Simulation summary

In the lab, unstrained AgGaS2 (I-42d) shows a volume of 21.15 Å³/atom (diffraction). When tetragonal silver gallium disulfide (ε_biax = -1.5% in the (110) plane) is calculated with hybrid DFT (HSE06), the cell volume per atom is 21.4 A^3/atom.
When SrCa2Te2Se (C2/m) is calculated with optB88-vdW (remark: doubtful: it includes the strain energy of another functional's geometry), the ΔEf is -1.88 eV atom⁻¹.
When NaLiO2 (P-6m2) is calculated with r2SCAN+D3(BJ)-ATM, the mean high-frequency relative permittivity is 2.623, the n∞ (orientational average) is 1.619 and the double refraction (ne − no) is 0.278.
In the lab, unstrained GaAs (F-43m) shows a highest zone-centre phonon of 269.1 cm⁻¹ (polycrystal, 295 K, micro-Raman). We ran DFT (r2SCAN) on zinc-blende GaAs (F-43m) (+0.75% shear strain between [110] and [001]) (remark: without LO-TO splitting) and found that its ω_max(Γ) is 267 cm-1.
When PbPdTi (F4̄3m) is calculated with DFT-LDA (remark: doubtful), the static dielectric constant κ is 30.9.
When Ga₃AlGeO₈ (Cm) is calculated with MACE-MPA-0+D3(BJ) (machine-learned potential), the cell volume per atom is 10.7 A^3/atom.
In the lab, CuBS2 (I-42d) shows an optical gap of 3.61 eV (at an unstated temperature, by diffuse reflectance, on a powder). We ran DFT-LDA on chalcopyrite CuBS₂ (ε_biax = +2% in the (110) plane) and found that its calculated smallest direct gap is 1.725 eV.
We ran hybrid DFT (HSE06) on KSnClI2 (P21/m) and found that its calculated energy gap is 2.81 eV.
When ZnCu₂Au (P4/mmm) is calculated with hybrid DFT (HSE06), the ΔEf is -0.16 eV atom⁻¹.
We ran MS0 on ordered AlP₀.₂As₀.₂Sb₀.₆ (Imm2) and found that its average electron effective mass is 0.41 m0.
When Ba₂SbO₆ (Fm3̄m) is calculated with MACE-MPA-0 (machine-learned potential), the elastic stiffness constant C11 is 41.41 GPa, the elastic stiffness constant C12 is 25.96 GPa and the elastic stiffness constant C44 is -11.44 GPa.
When TiMo2Ru (I4/mmm) is calculated with DFT (PBEsol), the lowest optical phonon frequency at Γ (imaginary shown as negative) is 139.2 cm-1, the e-ph resistivity at 300 K (I ∥ ab) is 16.42 micro-ohm cm, the c-axis ρe-ph at 300 K is 30.30 micro-ohm cm, the λep is 0.306 and the electronic mean free path at T = 300 K is 10.04 nm.
When AlNaAsH (P6₃mc) (lattice parameters set to NaAlPH values) is calculated with DFT-LDA, the calculated smallest direct gap is 2.836 eV.
When Ir₂Rh (P3̄m1) is calculated with PBEsol+SOC, the electronic DOS in a window of about ±0.2 eV centered on the Fermi energy is 1.019 states/eV per atom.
We ran SG4 on InSr₂Si (C2) and found that its cell volume per atom is 31.1 A^3/atom.
We ran DFT (r2SCAN) on Al₅CoNbTi (P4/mmm) and found that its ΔEf is -0.29 eV atom⁻¹.
When ZnNi₂Au (I4̄m2) is calculated with DFT (PBEsol), the electronic DOS in a window of about ±0.2 eV centered on the Fermi energy is 1.043 states/eV per atom, the mean magnitude of the group velocity on the Fermi surface is 2.430 10⁵ m/s, the GH is 56.80 GPa, the E_Hill is 154.7 GPa, the elastic stiffness constant C11 is 229.0 GPa and the elastic stiffness constant C12 is 164.8 GPa.
We ran PET-OMat-S (machine-learned potential) on Heusler ZrNi2In (Fm-3m) and found that its lowest optical phonon frequency at Γ (imaginary shown as negative) is 96.87 cm-1.
When InZn₂Mg₃ (P4/mmm) is calculated with hybrid DFT (HSE06) (remark: doubtful: it includes the strain energy of another functional's geometry), the ΔEf is -0.06 eV atom⁻¹.
We ran DFT-LDA on MgWSe4 (P2/c) and found that its electronic DOS in a window of about ±0.4 eV centered on the Fermi energy is 0.325 states/eV per atom.
We ran DFT (PBEsol) on SnGaKS₄ (I4̄) (ε_biax = +0.75% in the (001) plane) and found that its E_strained − E_unstrained is 0.383 meV per atom and its average in-plane normal stress (+ tensile, − compressive) is 0.293 GPa.
When PdZrHfMg (P4mm) is calculated with WC, the electronic DOS in a window of about ±0.4 eV centered on the Fermi energy is 0.608 states/eV per atom.
When PbHf₂Ba₃O₉ (P3̄m1) is calculated with DFT (PBEsol), the average electron effective mass is 0.55 m0.
When RuAg₂Br₆ (R3̄) is calculated with PBEsol+SOC, the largest local spin magnetic moment μ_spin is 0.980 Bohr magnetons and the maximum absolute local orbital moment is 0.159 Bohr magnetons.
When In₅N₂As₃ (I4̄m2) is calculated with r2SCAN-L, the calculated energy gap is 0.00 eV.
We ran HSE06+D3(BJ) on Mo₂VS₅Se (P3m1) and found that its ΔEf is -1.04 eV atom⁻¹.
We ran hybrid DFT (HSE06) on ordered Sc₀.₅Al₀.₅N (P4/mmm) (+2.4% equibiaxial strain in (001), other strain components zero) and found that its calculated smallest direct gap is 1.920 eV, its E_strained − E_unstrained is 18.21 meV per atom and its average in-plane normal stress (+ tensile, − compressive) is 11.64 GPa.
When Be2Si2AsP3 (C2) is calculated with r2SCAN+D3(BJ) (remark: doubtful: it includes the strain energy of another functional's geometry), the BeSiP₂–BeSiAs₂ mixing energy (I4̄2d endmembers as reference) is 4.027 meV per atom.
When CdZnSSe (P3m1) is calculated with DFT (r2SCAN), the ΔEf is -0.84 eV atom⁻¹.
When CoYBN (P4/nmm) is calculated with r2SCAN+rVV10, the cell volume per atom is 11.1 A^3/atom.
We ran DFT-LDA on NbTa₂ (P4/nmm) and found that its calculated energy gap is 0.00 eV.
When Ga₂Sc₆O (Fm3̄m) is calculated with SCAN+rVV10, the cell volume per atom is 18.4 A^3/atom.